DFT results

1. orthorhombic Na2ZnSiS2Se2 (space group Fmm2): DFT-HSE06 calculated band-gap energy 2.14 eV
2. monoclinic Ag2CdGeSeTe3 (space group Cm), -1% uniaxial strain parallel to [100]: DFT-r2SCAN strain energy Es 0.383 meV atom⁻¹, axial stress under uniaxial loading (tensile positive) -0.403 GPa
3. In4PAsSb2 (space group R3m): optB88-vdW (remark: doubtful: it includes the strain energy of another functional's geometry) ΔHf -0.11 eV per atom
4. LaAgZnSb2 (space group P3m1): DFT-PBEsol wavenumber of the lowest-lying optical phonon at the Brillouin zone centre (negative if imaginary) 41.06 1/cm
5. Ta4Cr (space group R-3m): HSE03 wavenumber of the lowest-lying optical phonon at the Brillouin zone centre (negative if imaginary) 123.9 1/cm
6. orthorhombic Al4S4TeSe (space group Imm2): r2SCAN+D4 mean high-frequency relative permittivity 4.759, zero-frequency electronic refractive index (directional average) 2.182
7. trigonal Na3H2F (space group P-3m1): DFT-HSE06 calculated Eg^dir 5.930 eV
8. ilmenite-type ZnTiO3 (space group R-3), +2.4% biaxial strain in the (0001) plane, other dimensions held: r2SCAN+D3(BJ)-ATM (remark: without LO-TO splitting) highest optical phonon frequency at Γ 669 1/cm
9. monoclinic GaSi3C3N (space group Pm): SCAN+rVV10 ΔHf -0.44 eV per atom
10. monoclinic AuZrPO5 (space group C2/c): DFT-HSE06 (remark: doubtful: it includes the strain energy of another functional's geometry) ΔHf -2.33 eV per atom
11. monoclinic Zn2Sn2Sb3P (space group C2): DFT-HSE06 CBM effective mass 0.04 m₀
12. monoclinic Mg4SeTe3 (space group Pm): r2SCANh calculated band-gap energy 3.19 eV
13. tetragonal ZrAgAl2 (space group P4/mmm): DFT-PBEsol ΔHf -0.41 eV per atom
14. phase III KNO3, +1% equibiaxial strain in (10-10), other strain components zero: DFT-PBEsol (remark: doubtful) direction-averaged hole mass mh (harmonic mean) 3.502 m₀
15. tetragonal VSb2 (space group I4/mcm): DFT (LDA) mean atomic volume 19.2 Å³/atom; vs experiment: volume 20.18 Å³/atom (293 K, diffraction)
16. ZnAu2GeS2Se2 (space group C2): DFT-r2SCAN calculated band-gap energy 0.86 eV
17. monoclinic BaV2O6 (space group C2/m): DFT-PBEsol wavenumber of the lowest-lying optical phonon at the Brillouin zone centre (negative if imaginary) 63.53 1/cm
18. SnPo (space group F-43m): DFT-r2SCAN density of states within about 0.2 eV of the Fermi energy 0.275 states/eV per atom, Fermi velocity averaged over the Fermi surface 4.084 10⁵ m/s
19. orthorhombic Li2GeSSe2 (space group Cmc21): HISS calculated band-gap energy 3.28 eV
20. Ga3AlP2Sb2 (space group P3m1): OFR2 mean atomic volume 24.1 Å³/atom
21. MgW2Si2 (space group P4/mbm): DFT-PBEsol calculated band-gap energy 0.00 eV
22. monoclinic PbCd3S4 (space group Cm): PET-OMAD-S (machine-learned potential) bulk modulus B 38 GPa
23. triclinic ZnCd2Al2S6 (space group P1): DFT-r2SCAN mean atomic volume 23.2 Å³/atom
24. cubic ZnTe (space group F-43m), -1.6% uniaxial strain parallel to [111]: PBEsol+D3(BJ) strain energy Es 1.849 meV atom⁻¹, axial stress under uniaxial loading (tensile positive) -1.353 GPa
25. trigonal NbMo3Se2Te6 (space group P3m1): rVV10 calculated band-gap energy 0.00 eV
26. AlNb4 (space group I4/m), on the lattice of AlW4: DFT-r2SCAN (remark: without LO-TO splitting) highest optical phonon frequency at Γ 338 1/cm
27. alpha-MgSO4: DFT (LDA) θD from elastic constants 645.9 K
28. C40 MoSi2: DFT-HSE06 mean atomic volume 13.2 Å³/atom; vs experiment: MoSi2 (I4/mmm): volume 13.42 Å³/atom (diffraction)
29. tetragonal Mg2GeO4 (space group I-42d): r2SCAN+D3(BJ)-ATM CBM effective mass 0.37 m₀
30. ReGaSi (space group P4/nmm): DFT-r2SCAN lattice constant a 3.189 Å, c 8.025 Å, crystallographic density Dx 11.56 g/cm3, average nearest-neighbour interatomic distance 2.566 Å, mean separation ⟨d⟩ between rhenium and its 14 closest neighbors 2.791 Å; vs experiment: a = 3.194, c = 8.054 Å (primitive tetragonal, ordered MoSi2-related, single crystal, 300 K, single-crystal X-ray diffraction)
31. rhombohedral KMg2BO3Cl2 (space group R32): DFT-r2SCAN direction-averaged hole mass mh (harmonic mean) 3.951 m₀, largest normal-mode wavenumber at the simulation cell's Brillouin-zone center 1275 1/cm
32. ZrSi2C3 (space group Imm2), +1.5% uniaxial strain along [010]: DFT-HSE06 mean atomic volume 12.1 Å³/atom